DFT results

We ran PBEsol on Ag2ScBO4 (I-4) (+1.2% shear strain between [100] and [001]) (remark: without LO-TO splitting) and found that its highest Γ-point phonon frequency is 847 cm^-1.

We ran PET-OMat-S (machine-learned potential) on La2Rh2AlSi (P4mm) (remark: without LO-TO splitting) and found that its highest Γ-point phonon frequency is 310 cm^-1.

We ran PET-OMat-S (machine-learned potential) on TaPt intermetallic (P4/nmm, tetragonal) (-3% biaxial strain in the (100) plane) (remark: without LO-TO splitting) and found that its highest Γ-point phonon frequency is 186 cm^-1.

Experimentally, HfS2 (P-3m1) has a highest zone-centre phonon of 336 cm⁻¹ (single crystal, Raman scattering). We ran PET-MAD-S 1.6 (machine-learned potential) on HfS$_{2}$ (hafnium disulphide) (Pbca, orthorhombic) (remark: without LO-TO splitting) and found that its highest Γ-point phonon frequency is 400 cm^-1.

We ran MACE-MPA-0 (machine-learned potential) on SnHfSiGeO7 (P1) (remark: without LO-TO splitting) and found that its highest Γ-point phonon frequency is 897 cm^-1.

When CoSiN$_{2}$ (P6$_{3}$/mmc, hexagonal) is calculated with HSE06 (remark: without LO-TO splitting), the highest Γ-point phonon frequency is 986 cm^-1.

When the yttrium gallium aluminum nitride YGaAl$_{2}$N$_{4}$ (Pmm2, orthorhombic) (+1.2% uniaxial strain along [010]) is calculated with PBEsol (remark: without LO-TO splitting), the highest Γ-point phonon frequency is 701 cm^-1.

We ran r2SCAN on Mn$_{2}$GeS$_{4}$ (I$\bar{4}$2m, tetragonal) (remark: doubtful: it relaxed to a cell whose proportions differ from the given one's by over 8%; without LO-TO splitting) and found that its highest Γ-point phonon frequency is 381 cm^-1.

When YTaAl intermetallic (P4/nmm, tetragonal) is calculated with MACE-MPA-0 (machine-learned potential) (remark: without LO-TO splitting), the highest Γ-point phonon frequency is 217 cm^-1.

When ScAlN2 (C2/m) is calculated with PET-OMAD-S (machine-learned potential) (remark: without LO-TO splitting), the highest Γ-point phonon frequency is 697 cm^-1.

We ran PBEsol on MgLaNS (R3m) (remark: without LO-TO splitting) and found that its highest Γ-point phonon frequency is 408 cm^-1.

When rhombohedral BiAlO3 (R3c) is calculated with PBEsol (remark: without LO-TO splitting), the highest Γ-point phonon frequency is 720 cm^-1.

We ran PBEsol on GaAl$_{3}$As$_{2}$PSb (Pm, monoclinic) (-0.5% biaxial strain in the (001) plane) (remark: without LO-TO splitting) and found that its highest Γ-point phonon frequency is 406 cm^-1.

We ran PBEsol on the barium magnesium arsenide Ba$_{3}$Mg$_{2}$As$_{4}$ (C2/m, monoclinic) (at 3 GPa) (remark: without LO-TO splitting) and found that its highest Γ-point phonon frequency is 285 cm^-1.

In the lab, BaO (Fm-3m) shows a highest zone-centre phonon of 146 cm⁻¹ (infrared TO mode). When BaO (P63/mmc) is calculated with PET-OMAD-S (machine-learned potential) (remark: without LO-TO splitting), the highest Γ-point phonon frequency is 264 cm^-1.

We ran HSE06 on Ca$_{2}$PdNiZn intermetallic (Imm2, orthorhombic) (remark: without LO-TO splitting) and found that its highest Γ-point phonon frequency is 203 cm^-1.

When ScNbO$_{4}$ (scandium orthoniobate) (C2/m, monoclinic) is calculated with MACE-MPA-0 (machine-learned potential) (remark: without LO-TO splitting), the highest Γ-point phonon frequency is 838 cm^-1.

When Cs2NaRhF6 (Fm-3m) ((001) in-plane biaxial strain of +4.5%) is calculated with PBEsol (remark: without LO-TO splitting), the highest Γ-point phonon frequency is 513 cm^-1.

We ran PBEsol on RbAuICl (R3m, rhombohedral) (remark: without LO-TO splitting) and found that its highest Γ-point phonon frequency is 322 cm^-1.

When the titanium copper nitride Ti$_{3}$CuN$_{2}$ (P6$_{3}$/mmc, hexagonal) is calculated with PET-MAD-S 1.6 (machine-learned potential) (remark: without LO-TO splitting), the highest Γ-point phonon frequency is 567 cm^-1.

In experiments on unstrained Ca3WO6 (P21/c), the highest zone-centre phonon is 811 cm⁻¹ (powder, Raman). When double perovskite tricalcium tungstate (-1.2% biaxial strain in the (100) plane) is calculated with PBEsol (remark: without LO-TO splitting), the highest Γ-point phonon frequency is 807 cm^-1.

We ran Stillinger-Weber (force field) on Zn2STe (P3m1) (+1% uniaxial strain along [11-20]) (remark: without LO-TO splitting) and found that its highest Γ-point phonon frequency is 438 cm^-1.

We ran PBEsol on the zirconium tantalum silicide ZrTaSi (P4/nmm, tetragonal) (remark: without LO-TO splitting) and found that its highest Γ-point phonon frequency is 358 cm^-1.

We ran PBEsol on Ba2RuRhGe2 (P-4m2) (-1% uniaxial strain along [100]) (remark: without LO-TO splitting) and found that its highest Γ-point phonon frequency is 262 cm^-1.

We ran r2SCAN on BaMgGaSn$_{2}$ intermetallic (I$\bar{4}$m2, tetragonal) (remark: without LO-TO splitting) and found that its highest Γ-point phonon frequency is 223 cm^-1.

We ran r2SCAN+D3(BJ) on Pt$_{3}$SeS$_{3}$Te$_{2}$ (P3m1, trigonal) (remark: without LO-TO splitting) and found that its highest Γ-point phonon frequency is 312 cm^-1.

When TaWNiCu (Pmmm) is calculated with PET-OMat-S (machine-learned potential) (remark: without LO-TO splitting), the highest Γ-point phonon frequency is 226 cm^-1.

When TiRuAl$_{2}$ intermetallic (F$\bar{4}$3m, cubic) is calculated with r2SCAN (remark: without LO-TO splitting), the highest Γ-point phonon frequency is 386 cm^-1.

We ran LDA on α-selenium(IV) oxide (remark: without LO-TO splitting) and found that its highest Γ-point phonon frequency is 873 cm^-1.

When NaRa$_{2}$O$_{6}$Br (Fm$\bar{3}$m, cubic) is calculated with HSE06 (remark: without LO-TO splitting), the highest Γ-point phonon frequency is 669 cm^-1.

When the gallium cobalt fluoride GaCoF$_{6}$ (R$\bar{3}$, rhombohedral) is calculated with PBEsol (remark: without LO-TO splitting), the highest Γ-point phonon frequency is 614 cm^-1.

When CaS$_{2}$ (calcium disulphide) (I4/mcm, tetragonal) is calculated with LDA (remark: without LO-TO splitting), the highest Γ-point phonon frequency is 485 cm^-1.